Simulation summary

| compound | symmetry | system | lab value | method | remark | result |
|---|---|---|---|---|---|---|
| Ag2CoSiTe4 | I-42m | +1.6% biaxial strain in the (001) plane | - | DFT (r2SCAN) | - | magnetization M 0.37 μB/atom |
| trigonal Sn3Si5C6Ge2 | No. 156 | - | - | DFT (PBEsol) | doubtful: it includes the strain energy of another functional's geometry | formation energy per atom 0.36 eV per atom |
| tetragonal Cu2MnMgN | No. 123 | - | - | MACE-MPA-0 (machine-learned potential) | not the ground state | modulus of rigidity (Hill average) 44.98 GPa; aggregate Young's modulus Y (VRH) 118.9 GPa; elastic modulus C11 152.4 GPa; elastic modulus C12 75.31 GPa; elastic modulus C13 86.72 GPa; elastic modulus C33 216.2 GPa |
| TiNb2Ru4Al | R-3m | R-3m order with 50% unlike pairs | - | r2SCAN+SOC | doubtful: it includes the strain energy of another functional's geometry | total energy minus that of the R-3m configuration in which 100% of pairs are unlike 15.41 meV/atom |
| rhombohedral RhCaCl6 | No. 148 | applied [0001]–[11-20] shear of +1.12% | - | PBEsol+DMFT | - | highest long-lived on-site d-electron moment in the paramagnetic (PM) phase 0.522 μ_B; maximum equal-time d-shell moment 1.368 μ_B; quasiparticle mass enhancement factor m*/m_b 1.532 |
| trigonal TiW2SiC4 | No. 156 | - | - | SCAN | - | D(E) averaged from about 0.2 eV below to about 0.2 eV above E_F 0.452 states/eV per atom |
| rutile-type ZrO2 | - | - | ZrO2 (monoclinic, P21/c): formation enthalpy = -1101 kJ/mol | RPA@r2SCAN | - | formation energy per atom -3.63 eV per atom |
| orthorhombic CN | No. 58 | pressurized to 4 GPa | - | DFT (PBEsol) | - | average volume per atom 6.1 Å3/atom |
| monoclinic C6H8N2O2 | No. 14 | +2% biaxial strain parallel to (010) | C6H8N2O2 (P21/c): a = 3.997, b = 8.918, c = 8.925 Å (single crystal, 173 K, single-crystal X-ray diffraction, on the paper's own axes) | HSE06+D3 | - | lattice constant a 4.172 angstrom; cell parameter along the b axis 8.822 angstrom; unit cell dimension c 8.960 angstrom; volumetric mass density 1.448 g cm⁻³; ⟨d_NN⟩ 1.162 angstrom; minimum first-shell coordination distance d_min of O 1.286 angstrom |
| tetragonal Al2PdRhFe2Ti2 | No. 115 | - | - | DFT (PBEsol) | doubtful | D(E) averaged from about 0.2 eV below to about 0.2 eV above E_F 0.494 states/eV per atom; spin polarisation in the vicinity of the Fermi level 1.80 %; largest on-site spin moment 0.468 μ_B |
| cubic AlPtLi2 | No. 216 | - | - | AM05 | - | K_0 91 GPa |
| rhombohedral Zn2CdMgO4 | No. 160 | - | - | MACE-MPA-0 (machine-learned potential) | - | formation energy per atom -1.72 eV per atom |
| MnGa2S4 | P-3m1 | - | - | rVV10+SOC | not the ground state | D(E) averaged from about 0.2 eV below to about 0.2 eV above E_F 0.180 states/eV per atom; largest on-site spin moment 4.227 μ_B; maximum on-site orbital magnetic moment (absolute value) 0.004 μ_B |
| tetragonal Sn3SiO8 | No. 121 | - | - | MACE-MPA-0 (machine-learned potential) | without LO-TO splitting | ω_max(Γ) 796 cm⁻¹ |
| trigonal Re2NbS3Se3 | No. 156 | - | - | r2SCAN+D3(BJ) | - | formation energy per atom -0.56 eV per atom |
| tetragonal AlFe3Mn2 | No. 123 | - | - | PET-OMat-S (machine-learned potential) | - | formation energy per atom -0.10 eV per atom |
| monoclinic InSH | No. 6 | - | - | DD-PBE0 | - | computed smallest direct gap 3.021 eV |
| tetragonal PtMnLaGe2 | No. 119 | -2% biaxial strain parallel to (001) | - | DFT (r2SCAN) | - | average volume per atom 19.1 Å3/atom |
| Ag5Zn3 | Amm2 | - | - | DFT (PBEsol) | - | D(E) averaged from about 0.2 eV below to about 0.2 eV above E_F 0.270 states/eV per atom |
| cubic Pt6Zr2B | No. 225 | - | - | hybrid DFT (HSE06) | - | formation energy per atom -0.88 eV per atom |
| BeFe2Si | Fm-3m | - | - | PET-OMat-S (machine-learned potential) | - | formation energy per atom -0.41 eV per atom |
| cubic Pd6Mg2B | No. 225 | ε_[110] = +3%, uniaxial | - | DFT (PBEsol) | - | average volume per atom 14.4 Å3/atom |
| monoclinic Ni3Fe4Pt | No. 5 | ε_[100] = +1.5%, uniaxial | - | DFT (PBEsol) | - | computed band gap 0.00 eV |
| monoclinic C5H5Cl3GaN | No. 14 | - | - | r2SCAN+D3(BJ) | - | modulus of rigidity (Hill average) 4.45 GPa; aggregate Young's modulus Y (VRH) 11.63 GPa; isotropic Poisson ratio (VRH) 0.306 |